Simulation summary

| compound | symmetry | case | functional | remark | energy of formation [eV per atom] | lab value |
|---|---|---|---|---|---|---|
| BiSbTe3 | Cm, no. 8 | Cm order with 56% unlike pairs | LAK | doubtful: it includes the strain energy of another functional's geometry | -0.05 | - |
| C7Sn | Cm, no. 8 | - | MACE-MPA-0 (machine-learned potential) | - | 0.61 | - |
| MnPtPd2Fe4 | Pmmm, no. 47 | - | MACE-MPA-0 (machine-learned potential) | - | -0.04 | - |
| Au3Cu3Sn5Sb | P3m1, no. 156 | - | LDA | doubtful: it includes the strain energy of another functional's geometry | -0.13 | - |
| L12 TiZn3 | Pm-3m | - | SevenNet-0 (machine-learned potential) | - | -0.23 | - |
| TaNbN2 | P-6 | - | PBE | doubtful: it includes the strain energy of another functional's geometry | -1.36 | - |
| SnCdO2 | Cm, no. 8 | - | SevenNet-0 (machine-learned potential) | doubtful: it includes the strain energy of another functional's geometry | -1.07 | - |
| InGa5Al2P8 | Cm, no. 8 | - | PET-MAD-S 1.6 (machine-learned potential) | - | -0.54 | - |
| NbMo2N3 | P63/mmc, no. 194 | - | PET-MAD-S 1.6 (machine-learned potential) | - | -0.73 | - |
| Sn2HfGeN4 | Cm, no. 8 | - | r²SCAN | - | -0.47 | - |
| tin monoselenide (SnSe) | P63/mmc, no. 194 | - | LDA | doubtful: it includes the strain energy of another functional's geometry | -0.34 | SnSe (Pnma): formation enthalpy -91 kJ/mol, or -0.47 eV/atom (298 K, thermochemical tables) |
| NaSb | P63/mmc, no. 194 | started as wurtzite | PBE | - | 0.30 | NaSb (monoclinic, P21/c): formation enthalpy -15.8 kcal/mol (298 K) |
| LiOsSi2O6 | Fm-3m | - | PBE | - | -0.66 | - |
| ordered Sn0.5Ge0.5O2 | I-4m2, no. 119 | - | MACE-MPA-0 (machine-learned potential) | - | -1.71 | - |
| WAg | Pmma, no. 51 | - | SevenNet-l3i5 (machine-learned potential) | - | 0.69 | - |
| zinc tetraphosphide (ZnP4) | P41212, no. 92 | - | PET-OMat-S (machine-learned potential) | - | -0.09 | - |
| RbTi2PCl6 | P4/mmm, no. 123 | - | PET-OMat-S (machine-learned potential) | - | -1.20 | - |
| cubic hafnia | Fm-3m, no. 225 | - | PBE | - | -3.48 | HfO2 (phase not stated): formation enthalpy -1094 kJ/mol |
| HfTi2NbN4 | Pmm2, no. 25 | - | r2SCAN+rVV10 | doubtful: it includes the strain energy of another functional's geometry | -1.86 | - |
| W2NbCN2 | Pm | - | PBE | - | -0.40 | - |
| Ta4GaTe4Se4 | F-43m, no. 216 | - | r²SCAN | - | -0.69 | - |
| Ga3B2P3Sb2 | R3m, no. 160 | - | PBE | - | 0.04 | - |
| IrAgRuAl9 | P4mm, no. 99 | - | PBEsol | - | -0.25 | - |
| TiVRe | Imma, no. 74 | - | PBE | doubtful: it includes the strain energy of another functional's geometry | -0.27 | - |